Computed values

Q: What does MEAM (force field) give for Mo (Im-3m) (at 1.5 GPa)?
A: The volume is 15.5 A^3/atom.
Experiment gives Mo (Im-3m) at ambient pressure a volume of 15.59 Å³/atom (diffraction).

Task: estimate the DFT-r2SCAN result for TiAgAl (P3m1).
Answer: volume 16.6 A^3/atom

Task: estimate the CHGNet 0.3.0 (machine-learned potential) result for calcium metatantalate (P42/mnm) ((100) in-plane biaxial strain of +2.4%).
Answer: volume 13.1 A^3/atom
When unstrained CaTa2O6 (Pnma) is measured, the volume is 12.41 Å³/atom (diffraction).

Task: estimate the DFT-PBE result for Li2AuGe (F-43m) (at 1.5 GPa).
Answer: volume 15.0 A^3/atom
As measured, Li2AuGe (F-43m) at ambient pressure has a volume of 14.68 Å³/atom (diffraction).

Q: What does DFT (LDA) give for ScGe2SbSe5 (P3m1)?
A: The volume is 22.6 A^3/atom.

Task: estimate the DFT-r2SCAN result for PbCdSe2 (R-3m).
Answer: volume 26.1 A^3/atom

Task: estimate the PBE+D3 result for AlB3P4 (Pmm2).
Answer: volume 18.0 A^3/atom

Q: What does PET-MAD-S 1.6 (machine-learned potential) give for B1 vanadium monocarbide (at 15 GPa)?
A: The volume is 8.4 A^3/atom.
Experiment gives VC (Fm-3m) at ambient pressure a volume of 9.14 Å³/atom (diffraction).